DFT results

compound & space group & system & method & remark & result & experiment \\
\hline
CoNbSe$_{4}$ & P$\bar{6}$m2, no. 187 & - & LDA & - & density of states within about 0.2 eV of the Fermi energy 0.772 states/eV per atom & - \\
Pb$_{2}$ZrTiO$_{6}$ & Pmm2, no. 25 & - & PBE & doubtful & electron band mass 1.05 m_0 & - \\
RbAgF3 & Pm-3m & started as Pm-3m & SevenNet-0 (machine-learned potential) & - & longitudinal sound speed in the polycrystalline material 3.503 km/s; aggregate shear-wave velocity V$_{S}$ 1.627 km/s; elastic Debye temperature θ$_{D}$ 210.5 K & - \\
KInSe2 & P-4m2 & - & optB88-vdW & without LO-TO splitting & highest Γ-point phonon frequency 214 1/cm & - \\
NiMo$_{2}$ & Fm$\bar{3}$m, no. 225 & - & PBE & - & V/N 16 Å³/atom & - \\
MnP-type NiSi & Pnma, no. 62 & - & PBE & - & bulk modulus B 167 GPa & bulk modulus = 165 GPa (powder, 300 K, synchrotron X-ray diffraction in a diamond anvil cell) \\
K3LiCr2O8 & P-3m1 & - & PBE+U & - & calculated min. direct gap 3.097 eV & - \\
HfZrO$_{4}$ & Pc, no. 7 & at 12 GPa & r2SCAN & - & longest center-to-vertex distance in the O coordination polyhedron 2.200 angstrom; volume strain ε$_{V}$ -6.933 % & - \\